| compound | symmetry | system | functional | remark | result | lab value |
|---|---|---|---|---|---|---|
| C9H4IN3S2 | P21/c | - | HSE06+D3 | - | volume 14.3 Å3/atom | - |
| Sn3Si4Ge7 | R3m | R3m order with 14% unlike pairs | DFT (PBEsol) | - | formation energy from the elements 0.08 eV/atom | - |
| C4H4N6S5 | P21/c | - | HSE06+D3 | - | calculated E_gap 1.91 eV | - |
| CoFeNi10Pd4 | C2/m | - | r2SCAN meta-GGA | - | volume 12.0 Å3/atom | - |
| O4SiSn | P312 | P312 site ordering, fraction of unlike pairs = 12% | HSE06 hybrid DFT | - | relative energy vs. P63 ordering 20.75 meV atom⁻¹ | - |
| Co2Pd2Pt3 | C2/m | ISPIN = 1 | r2SCAN meta-GGA | - | volume 13.8 Å3/atom | - |
| Ga2Mg2S5 | P-3m1 | (0001)-plane biaxial strain: +2% | rev-vdW-DF2 | - | volume 20.8 Å3/atom | - |
| Ga3La2Ni4Zn | P-4m2 | uniaxial strain ε = -1.2% along [110] | r2SCAN meta-GGA | - | ⟨ε_⊥⟩ 0.611 % | - |
| Fe4Ga3Mg | R-3m | under 8 GPa pressure | DFT (PBEsol) | - | DOS within ~0.2 eV of E_F 1.175 states/eV per atom; electron spin polarization in an energy window around E_F -70.03 %; largest local magnetic moment (spin contribution) 1.414 Bohr magnetons | - |
| AuCaGa6 | P4/mmm | - | r2SCAN meta-GGA | doubtful: the k-mesh, or the interpolation on it, may be too coarse | DOS within ~0.2 eV of E_F 0.277 states/eV per atom | - |
| Mn2V | Fd-3m | - | HSE06 hybrid DFT | - | DOS within ~0.2 eV of E_F 0.671 states/eV per atom | - |
| GeMg2O4 | Cmc21 | - | rigid-ion Morse (force field) | - | K_0 174 GPa | GeMg2O4 (Pnma): bulk modulus 124.6 GPa (powder, synchrotron XRD in a diamond-anvil cell) |
| Al3GaLa2Pt4 | P-4m2 | - | mBEEF | - | DOS within ~0.2 eV of E_F 0.727 states/eV per atom | - |
| Mg3Hg4Se2Te5 | R3m | at 6 GPa | HSE06 hybrid DFT | - | calculated E_g (direct) 0.793 eV | - |
| CuO2Sr | Cmmm | - | DFT (PBEsol) | - | lowest optical phonon frequency at Γ (imaginary shown as negative) 99.60 cm^-1 | - |
| Mo3SSe7Ti | Cm | under 4 GPa pressure | r²SCAN+D3(BJ) | - | distance from selenium to the furthest atom in its first coordination sphere 2.588 Å; volumetric strain -6.784 % | - |
| FeMnVZn | F-43m | - | DFT (PBEsol) | doubtful | volume 11.6 Å3/atom | - |
| S6TiZr2 | P-31m | P-31m site ordering, fraction of unlike pairs = 67% | HSE06 hybrid DFT | - | calculated E_gap 1.30 eV | - |
| chalcopyrite CdGeAs2 | I-42d | - | SCAN0 | - | volume 24.6 Å3/atom | - |
| CSc2 | P-3m1 | under 16 GPa pressure | LAK | - | DOS within ~0.2 eV of E_F 0.539 states/eV per atom; avg. Fermi velocity v_F 2.240 10⁵ m/s | - |
| wadsleyite (Mg2O4Si) | - | (001)-plane biaxial strain: +3.6% | DFT (PBEsol) | - | electron band mass 0.37 m₀ | - |
| Bi6SeTe8 | P3m1 | - | DFT-LDA | doubtful: it includes the strain energy of another functional's geometry | formation energy from the elements -0.22 eV/atom | - |
| CaCu2Ga | R-3m | - | RPA@r²SCAN | - | formation energy from the elements -0.24 eV/atom | - |
| CuInSe2 | Cmmm | P2/m site ordering, fraction of unlike pairs = 67% | HSE06 hybrid DFT | - | DOS within ~0.4 eV of E_F 0.314 states/eV per atom | - |
| AlAs3In5N3 | P3m1 | - | r2SCAN meta-GGA | - | a 3.812 Å; c-axis length 19.58 Å; mass density 5.848 g/cc; mean NN distance 2.277 Å | - |
| AlCo2Sn2 | P-3m1 | (10-10)-plane biaxial strain: +1% | HSE06 hybrid DFT | - | DOS within ~0.2 eV of E_F 0.247 states/eV per atom; E_strain 2.494 meV atom⁻¹; average in-plane stress (tensile positive) 2.527 GPa | - |
| HfPtSe6Sn | P3m1 | fixed HfSnPtS6 cell | vdW-DF3-opt2 | - | DOS within ~0.2 eV of E_F 0.157 states/eV per atom | - |
| D03 Fe3Si | - | uniaxial strain ε = -3% along [111] | DFT (PBEsol) | - | volume 10.4 Å3/atom | unstrained Fe3Si (Fm-3m): volume 11.24 Å³/atom (diffraction) |
| LiCu7O4 | C2/m | - | r2SCAN meta-GGA | - | avg. NN distance at the Li site (2 neighbors) 1.805 Å | - |
| fcc Fe | Fm-3m | -0.5% uniaxial strain along [110] | r2SCAN meta-GGA | - | volume 12.3 Å3/atom | unstrained Fe (Fm-3m): volume 11.89 Å³/atom (diffraction) |
| AgLaO4Ti | P4/nmm | - | HSE06 hybrid DFT | - | volume 13.3 Å3/atom | volume 13.31 Å³/atom (diffraction) |
| body-centered cubic Al | - | under 5 GPa pressure | DFT-LDA | - | DOS within ~0.2 eV of E_F 0.400 states/eV per atom; avg. Fermi velocity v_F 16.09 10⁵ m/s | - |